- rock-salt lithium chloride [Fm-3m]: PBE static dielectric constant κ 15.0 [measured: static permittivity 11.05 (298 K, at 2 MHz)]
- PZT 50/50 [P4mm]: PBE static dielectric constant κ 78.5 [measured: PbZr0.5Ti0.5O3 (tetragonal perovskite, mainly c-axis oriented, slight rhombohedral content, P4mm): static permittivity 250 (film, along c, 300 K, LCR meter)]
- bismuth oxybromide [P4/nmm], using the BiOCl cell parameters: PBE+D3(BJ) static dielectric constant κ 30.2
- CdGeO3 [R-3c], -1% biaxial strain in the (0001) plane: PBEsol (remark: doubtful) static dielectric constant κ 57.7
- alpha-lithium nitride, -0.5% strain applied along the [0001] axis: PBEsol static dielectric constant κ 11.1 [measured: unstrained Li3N (P6/mmm): static permittivity 10.5 (in the basal plane, infrared reflectivity)]
- KLiTe [P4/nmm], -1.5% isotropic strain within the (001) plane: PBEsol static dielectric constant κ 8.2
- rubidium hexachloroplatinate [Fm-3m], using the K2PtCl6 cell parameters: PBEsol static dielectric constant κ 6.0
- ScInO3 [R3c], at 12 GPa: PBEsol static dielectric constant κ 14.2
- K4CdP2 [R-3m], -0.8% uniaxial strain along [11-20]: r2SCAN (remark: doubtful) static dielectric constant κ 7.8
- magnesium silicon nitride [R-3m]: PBEsol static dielectric constant κ 15.6 [measured: MgSiN2 (Pna21): static permittivity 9.5 (powder)]
- wurtzite AlN [P63mc], +0.75% biaxial strain in the (0001) plane: PBE static dielectric constant κ 8.9 [measured: unstrained AlN (P63mc): static permittivity 8.8 (at 10 GHz)]
- Ga6P5As [P3m1], +2.25% shear, axes [0001] and [1-100]: r2SCAN static dielectric constant κ 11.4
- cubic boron phosphide, -1% strain applied along the [111] axis: PBEsol static dielectric constant κ 9.4 [measured: unstrained BP (F-43m): static permittivity 11]
- SrTiN2 [P4/nmm], external pressure of 10 GPa: PBEsol (remark: doubtful) static dielectric constant κ 27.8
- MgZnO2 [P3m1], +2% biaxial strain in the (0001) plane, other dimensions held: PBE static dielectric constant κ 8.6
- anatase-type zirconia [I41/amd], -1% isotropic strain within the (001) plane: PBEsol static dielectric constant κ 14.7 [measured: ZrO2 (phase not stated): static permittivity 25 (gate dielectric)]